Calculated properties

## TiWB [Cmcm]
r2SCAN results
bulk modulus B: 251 GPa

## B2NiTi2 [Cmmm]
r2SCAN results
bulk modulus B: 213 GPa

## SrFe3Ge2 [P63/mmc]
r2SCAN results
bulk modulus B: 81 GPa

## O5Sr3Ti [I4/mcm]
r2SCAN results
bulk modulus B: 84 GPa

## Ga6Pd4Y [P-6m2]
r2SCAN results
bulk modulus B: 124 GPa

## MgRu2Zn [P4mm]
r2SCAN results
bulk modulus B: 134 GPa

## Ti4GeSi [P4/mcc]
r2SCAN results
bulk modulus B: 144 GPa

## scandia (Sc2O3) [R-3]
r2SCAN results
bulk modulus B: 152 GPa
expt.: Sc2O3 (Ia-3): bulk modulus = 189 GPa (powder, equation of state)

## C2S (Ca2SiO4) [C2/c]
r2SCAN results
bulk modulus B: 77 GPa
expt.: Ca2SiO4 (P21/c): bulk modulus = 103 GPa (powder)

## FeO5Te2 [Pna21]
r²SCAN+U results
bulk modulus B: 64 GPa

## BaIr2Ga3 [Cmcm]
r2SCAN results
bulk modulus B: 113 GPa

## AsBaLi [P-6m2]
r²SCAN+rVV10 results
bulk modulus B: 38 GPa

## CoFe2Ni9 [P4/mmm]
r2SCAN results
bulk modulus B: 211 GPa

## AlO2Pt [R-3m]
r2SCAN results
bulk modulus B: 239 GPa

## AlMgPt2Sr [I-4m2]
r2SCAN results
bulk modulus B: 90 GPa

## CIn2Rh6 [P4/mmm]
r2SCAN results
bulk modulus B: 217 GPa

## Ca2OsH6 [Fm-3m]
r2SCAN results
bulk modulus B: 63 GPa

## La5CoAl2 [Pbam]
r2SCAN results
bulk modulus B: 40 GPa

## Al3PdPt2Zr3 [P-62m]
r2SCAN results
bulk modulus B: 160 GPa

## Al6Au2Pt [Immm]
r2SCAN results
bulk modulus B: 124 GPa

## CaCo2Ga9 [P6/mmm]
r2SCAN results
bulk modulus B: 89 GPa

## Ba7Mn(BO3)6 [R-3]
r²SCAN+U results
bulk modulus B: 72 GPa

## Sr2Au2Al [C2/m]
r2SCAN results
bulk modulus B: 42 GPa

## BeCu2GeS4 [I-42m]
r2SCAN results
bulk modulus B: 89 GPa

## CaGeHNi [P4/nmm]
r2SCAN results
bulk modulus B: 58 GPa

## Au6Ca5Mg [Immm]
r2SCAN results
bulk modulus B: 58 GPa

## LaMgZn [P-62m]
r2SCAN results
bulk modulus B: 45 GPa

## B2GeMnO6 [R-3]
r²SCAN+U results
bulk modulus B: 168 GPa

## CuSe3ThTl [Cmcm]
r²SCAN+rVV10 results
bulk modulus B: 38 GPa

## Pd2Sc3Zn [P4/mmm]
r2SCAN results
bulk modulus B: 106 GPa

## MgOScZr2 [P4/mmm]
r2SCAN results
bulk modulus B: 113 GPa

## AgBi2Pt [P-3m1]
r²SCAN+rVV10 results
bulk modulus B: 86 GPa